Computed values

We ran revTPSS on Sc$_{2}$MnNi (#123) and found that its theoretical E$_{gap}$ is 0.0 eV.
Experiment gives MnBiO3 (monoclinic distorted perovskite, C2/c) a band gap of 0.9 eV (powder, soft X-ray emission and absorption). We ran TASK on MnBiO$_{3}$ (#221) and found that its theoretical E$_{gap}$ is 0.0 eV.
When NbRu$_{8}$ (#139) is calculated with DFT-PBEsol, the density of electronic states g(E) within roughly 0.2 eV on either side of the Fermi level is 1.097 states/eV per atom.
When Cs$_{6}$TaNbTe$_{8}$ (#215) is calculated with SCAN, the m$_{e}$* is 0.91 m₀.
When ScRhSnAl$_{4}$ (#123) ((100) in-plane biaxial strain of +0.5%) is calculated with DFT-PBEsol, the volume per atom is 18 Å³/atom.
We ran DFT-PBEsol on Mg$_{2}$LuBiO$_{6}$ (#146) (remark: doubtful) and found that its hole effective mass (harmonic mean over directions) is 2.964 m₀.
We ran DFT-PBEsol on MnPt$_{2}$Ga (#225) and found that its volume per atom is 14 Å³/atom.
We ran OFR2 on Pt$_{2}$S$_{3}$Te (#2) (at a pressure of 2 GPa) and found that its density of electronic states g(E) within roughly 0.4 eV on either side of the Fermi level is 0.230 states/eV per atom.